Simulation summary

S$_2$Br$_2$ (sulfur monobromide) in #82
functional: r2SCAN+D4
density: 2.67 g/cm³
energy above competing phases: 45 meV/atom

Cu$_2$Y in #74
functional: PBE
net magnetic moment: 0.0 μB/atom

ReFeSiO$_7$ in #146
functional: r2SCAN+U
net magnetic moment: 0.0 μB/atom

V$_2$CeCaO$_8$ in #119
functional: r2SCAN
density: 4.14 g/cm³
energy above competing phases: -44 meV/atom
cohesive energy: 6.27 eV/atom

TiAgLaO$_4$ in #129
functional: r2SCAN
density: 6.37 g/cm³
energy above competing phases: 83 meV/atom
cohesive energy: 6.07 eV/atom

Rb2KVCl5 in P4/mmm
functional: PBEsol
volume: 28 Å³/atom

Al$_4$CO$_4$ (aluminium tetraoxycarbide) in #82
functional: r2SCAN
bulk modulus: 133 GPa

LuO(OH) (lutetium oxide hydroxide) in #14
functional: HSE06
volume: 10 Å³/atom

CuAgBaO$_4$ in #38
functional: r2SCAN+rVV10
shear modulus: 27 GPa
Young's modulus: 71 GPa

Zr5TiO2 in Pmmm
functional: r2SCAN
computed band gap: 0.0 eV

Na2Mn5I12 in P2/m, element: I
functional: PET-OMat, harmonic (on a structure that the potential relaxed and DFT didn't)
lowest optical phonon at Γ (negative if imaginary) by a learned potential: 26 cm⁻¹
highest phonon at Γ without the LO shift by a learned potential: 176 cm⁻¹
lowest phonon among the waves that double the cell (negative if imaginary) by a learned potential: 9 cm⁻¹
most imaginary phonon (negative, or 0 if there is none) by a learned potential: 0 cm⁻¹
top of the phonon spectrum by a learned potential: 179 cm⁻¹
mean phonon frequency by a learned potential: 85 cm⁻¹

MoO3 in P63, temperature: 1200
functional: PET-MAD
mean linear thermal expansion from 300 K to 1200 K in dynamics under a universal potential: 9.9 10⁻⁶/K
largest less least expansion among the cell's axes, from 300 K to 1200 K, in dynamics under a universal potential: 3.0 10⁻⁶/K

UO$_2$ (uranium(IV) oxide) in #62
functional: r2SCAN
density: 11.61 g/cm³
cohesive energy: 7.26 eV/atom
observed: UO2 (Fm-3m): density 10950 kg/m³ (300 K), cohesive energy 7.3 eV per atom (heat of atomization of crystalline solid)

FeI$_3$ (ferric iodide) in #12
functional: r2SCAN+rVV10
computed least direct gap: 0.67 eV

ThCSe in #12
functional: the learned potential PET-MAD, at its own relaxed structure and not DFT's
volume in a learned potential, at its own relaxed structure: 23.73 Å³ per atom
formation energy in a learned potential, at its own relaxed structures: -1.194 eV per atom
energy above rivals in a learned potential, at its own relaxed structures: 153 meV per atom

PtPdI$_4$ in #2
functional: HSE06
computed band gap: 1.3 eV

CoHgF$_8$ in #12
functional: r2SCAN+U
formation energy: -1.3 eV/atom

CaAlPO in P4/nmm
functional: r2SCAN
volume: 21 Å³/atom

FeRaO$_3$ in #186
functional: r2SCAN+U
net magnetic moment: 0.0 μB/atom

SiBPO$_6$ in #19, start: r²SCAN
functional: G0W0@r2SCAN
least direct gap by G0W0 from r2SCAN: 10.54 eV
excess of the least direct gap over the band gap by G0W0 from r2SCAN: 0.00 eV

RbGeBr$_3$ (rubidium germanium tribromide) in #198
functional: r2SCAN+rVV10
volume: 38 Å³/atom
observed: RbGeBr3 (Pna21): volume 34.80 Å³/atom (diffraction)

WCuSrKO$_6$ in #216
functional: r2SCAN
formation energy: -2.1 eV/atom

PtK$_2$S$_2$ in #71, start: r²SCAN
functional: GW (G0W0@r2SCAN)
computed band gap: 2.8 eV

LaAsS in Pnma
functional: r2SCAN
computed band gap: 0.5 eV

Mn$_4$CsAs$_3$ in #123
functional: r2SCAN
density: 5.04 g/cm³
cohesive energy: 3.36 eV/atom

BaTiO$_3$ (barium titanium oxide) in #166
functional: r2SCAN
net magnetic moment: 0.0 μB/atom

Pb$_2$Na$_2$O$_5$ in #12
functional: r2SCAN
volume: 14 Å³/atom

SnCdFr$_2$Po$_4$ in #70
functional: r2SCAN+rVV10
density: 6.77 g/cm³

ZnSrCl$_4$ in #88
functional: r2SCAN+rVV10
formation energy: -2.2 eV/atom

LiBa4W2N7 in P2/c
functional: HSE06
computed band gap: 3.0 eV

Ta$_2$BaSe$_4$ in #35
functional: r2SCAN+rVV10
volume: 25 Å³/atom

TlKCl$_4$ in #88
functional: HSE06
computed band gap: 3.7 eV